First-principles data

Within PBEsol, vanadium dioxide(B) (C2/m) (-2% uniaxial strain along [100]) is found to have a lattice parameter a of 11.64 angstrom, a unit cell dimension b of 3.726 angstrom, a c-axis length of 6.348 angstrom, a mass density of 4.175 g/cm³, a nearest-neighbor distance averaged over all atoms of 1.804 angstrom and a minimum distance from O to its nearest neighbors of 1.697 angstrom. In experiments on VO2 (C2/m), a = 12.03, b = 3.69, c = 6.42 Å (powder, on the paper's own axes). In experiments on unstrained VO2 (VO2(B), C2/m), the density is 4.05 g/cm³. Ba2 Cr1 O6 Te1 (R-3m) was studied in PBE+U, where its lattice parameter a equals 5.928 angstrom and its c-axis length equals 29.80 angstrom. Within r2SCAN, Cl2 Cu2 Mg3 O4 (I4/mmm) (at 3 GPa) is found to have a lattice parameter a of 3.728 angstrom, a c-axis length of 19.10 angstrom, a mass density of 4.189 g/cm³, a nearest-neighbor distance averaged over all atoms of 2.126 angstrom, a minimum distance from Mg to its nearest neighbors of 2.295 angstrom and a longest Mg–neighbour distance in the first coordination sphere of 2.351 angstrom. ordered Sn<sub>0.4</sub>Si<sub>0.1</sub>Ge<sub>0.5</sub> (Imm2) (-1.5% uniaxial strain along [010]) was studied in r2SCAN, where its lattice parameter a equals 4.253 angstrom, its unit cell dimension b equals 4.187 angstrom, its c-axis length equals 30.36 angstrom, its mass density equals 5.320 g/cm³, its nearest-neighbor distance averaged over all atoms equals 2.560 angstrom and its minimum distance from Sn to its nearest neighbors equals 2.602 angstrom. Within rev-vdW-DF2, WMoTe4 (P-6m2) (at 4 GPa) is found to have a lattice parameter a of 3.487 angstrom, a c-axis length of 13.51 angstrom, a mass density of 9.224 g/cm³, a nearest-neighbor distance averaged over all atoms of 2.721 angstrom, a minimum distance from W to its nearest neighbors of 2.725 angstrom and a longest W–neighbour distance in the first coordination sphere of 2.725 angstrom. Within PBE, MnFeSe2 (P-3m1) (-1.6% uniaxial strain along [0001]) is found to have a lattice parameter a of 3.826 angstrom, a c-axis length of 5.210 angstrom, a mass density of 6.755 g/cm³, a nearest-neighbor distance averaged over all atoms of 2.515 angstrom, a minimum distance from Mn to its nearest neighbors of 2.605 angstrom and a longest Mn–neighbour distance in the first coordination sphere of 2.652 angstrom. CuGaSSe (Cc) was studied in PBE, where its lattice parameter a equals 7.807 angstrom, its unit cell dimension b equals 7.809 angstrom, its c-axis length equals 6.696 angstrom, its mass density equals 4.869 g/cm³, its nearest-neighbor distance averaged over all atoms equals 2.343 angstrom and its lattice parameter β (conventional cell) equals 125.3 degrees. Ge1 Si1 Sn1 (P3m1) (-1.2% uniaxial strain along [0001]) was studied in r2SCAN, where its lattice parameter a equals 4.181 angstrom, its c-axis length equals 10.12 angstrom, its mass density equals 4.754 g/cm³, its nearest-neighbor distance averaged over all atoms equals 2.519 angstrom, its minimum distance from Ge to its nearest neighbors equals 2.443 angstrom and its longest Ge–neighbour distance in the first coordination sphere equals 2.589 angstrom. Within PBEsol, C1 Hf4 N3 (R-3m) (+2% uniaxial strain along [0001]) is found to have a lattice parameter a of 3.183 angstrom, a c-axis length of 31.91 angstrom, a mass density of 13.66 g/cm³, a nearest-neighbor distance averaged over all atoms of 2.256 angstrom, a minimum distance from N to its nearest neighbors of 2.255 angstrom and a longest N–neighbour distance in the first coordination sphere of 2.306 angstrom. Within PBE, ordered Ga<sub>0.5</sub>In<sub>0.5</sub>P<sub>0.5</sub>Sb<sub>0.5</sub> (Pmm2) (-1% biaxial strain in the (001) plane) is found to have a lattice parameter a of 4.211 angstrom, a unit cell dimension b of 4.273 angstrom, a c-axis length of 6.180 angstrom, a mass density of 5.037 g/cm³, a nearest-neighbor distance averaged over all atoms of 2.548 angstrom and a minimum distance from Ga to its nearest neighbors of 2.472 angstrom. Zr5C2N3 (R-3m) (-0.75% biaxial strain in the (0001) plane) was studied in PBE, where its lattice parameter a equals 3.262 angstrom, its c-axis length equals 40.37 angstrom, its mass density equals 6.993 g/cm³, its nearest-neighbor distance averaged over all atoms equals 2.301 angstrom, its minimum distance from N to its nearest neighbors equals 2.286 angstrom and its longest N–neighbour distance in the first coordination sphere equals 2.345 angstrom. MnVNP (Cc) was studied in PBEsol, where its lattice parameter a equals 6.501 angstrom, its unit cell dimension b equals 10.11 angstrom, its c-axis length equals 5.248 angstrom, its mass density equals 5.808 g/cm³, its nearest-neighbor distance averaged over all atoms equals 1.989 angstrom and its lattice parameter β (conventional cell) equals 90.67 degrees.